- CuN$_2$O$_6$ (space group Pbca): r2SCAN+U volume 12 Å3/atom; vs measured: CuN2O6 (Pmn21): volume 12.92 Å³/atom (diffraction)
- ordered In$_{0.2}$Al$_{0.8}$ (space group P-3): r2SCAN meta-GGA volume 18 Å3/atom
- CuInS2 (space group C222): PBE0 volume 21 Å3/atom; vs measured: CuInS2 (I-42d): volume 21.20 Å³/atom (diffraction)
- AsLa$_3$N (space group R-3): r2SCAN meta-GGA volume 27 Å3/atom
- spinel LiO$_4$Ti$_2$ (space group Fd-3m): r2SCAN meta-GGA volume 11 Å3/atom; vs measured: volume 10.55 Å³/atom (diffraction)
- Pt$_2$Sc$_2$SnTe (space group P-4m2): r2SCAN+rVV10 volume 21 Å3/atom
- AsNbO$_5$ (space group Pna2$_1$): r2SCAN meta-GGA volume 15 Å3/atom
- N$_{19}$Zr$_{14}$ (space group C2/m): r2SCAN meta-GGA volume 13 Å3/atom
- ScAl4N5 (space group R3m): HSEsol volume 11 Å3/atom
- As$_2$BaNi$_2$O$_8$ (space group R-3): r2SCAN+U+rVV10 volume 13 Å3/atom; vs measured: volume 12.82 Å³/atom (diffraction)
- Bi4MgS7 (space group P-3m1): r2SCAN+rVV10 volume 25 Å3/atom
- CuFe$_2$Pd$_6$ (space group P-31m): r2SCAN meta-GGA volume 14 Å3/atom
- cubic antiperovskite GaNNi$_3$: r2SCAN meta-GGA volume 11 Å3/atom
- Cs2NiTe2S (space group P1): r2SCAN+rVV10 volume 34 Å3/atom
- MnNbSb (space group P4/nmm): r2SCAN meta-GGA volume 20 Å3/atom
- MoO$_{12}$Sc$_6$ (space group R-3): HSE06 hybrid DFT volume 11 Å3/atom
- TiAl3-type Ni$_3$Ta: r2SCAN meta-GGA volume 12 Å3/atom; vs measured: volume 12.26 Å³/atom (diffraction)
- FN$_2$NaRe (space group P4/mmm): DFT (PBEsol) volume 12 Å3/atom
- ordered Sr$_{0.5}$Ca$_{0.5}$YSc$_2$GaSiS$_2$ (space group P2$_1$/m): r2SCAN meta-GGA volume 21 Å3/atom
- BrLa$_2$NO (space group I-4m2): HSE06 hybrid DFT volume 23 Å3/atom
- sulvanite-type Cu$_3$S$_4$Ta: r2SCAN meta-GGA volume 21 Å3/atom
- beta-Ir2NdSi2: r2SCAN meta-GGA volume 17 Å3/atom
- CoFe$_2$Ru (space group Fm-3m): OFR2 volume 12 Å3/atom
- Hf$_{12}$Si$_{13}$ (space group P2/m): r2SCAN meta-GGA volume 17 Å3/atom